Computed values

DFT-r2SCAN run on scheelite-type BaWO4 (I41/a) finished: volume = 16.8 Å³/atom
DFT-r2SCAN run on Ca2ScTaO6 (P21/c) finished: volume = 12.2 Å³/atom
r2SCAN+rVV10 run on Ir₂BaB₂ (I4/mmm) finished: volume = 17.5 Å³/atom
DFT-r2SCAN run on AlZrOs₂ (Fm-3m) finished: volume = 15.6 Å³/atom
DFT-r2SCAN run on In₃Au₂PtMg₃ (P-62m) finished: volume = 19.8 Å³/atom
r2SCAN+rVV10 run on Lu3SbSe6 (Fdd2) finished: volume = 27.3 Å³/atom
DFT-r2SCAN run on Zn3AsI3 (Pm) finished: volume = 31.2 Å³/atom
rev-vdW-DF2 run on PbSbO₂I (I4mm) finished: volume = 21.5 Å³/atom
DFT-PBEsol run on Ti2VB2C2 (R3m) finished: volume = 8.9 Å³/atom
r2SCAN+rVV10 run on CsLi₂N₃H₆ (Cmcm) finished: volume = 10.6 Å³/atom [observed: volume 11.04 Å³/atom (diffraction)]
DFT-r2SCAN run on Dy₈H (P-3m1) finished: volume = 28.4 Å³/atom
DFT-r2SCAN run on Ti₂AlNaGeO₈ (Cm) finished: volume = 10.8 Å³/atom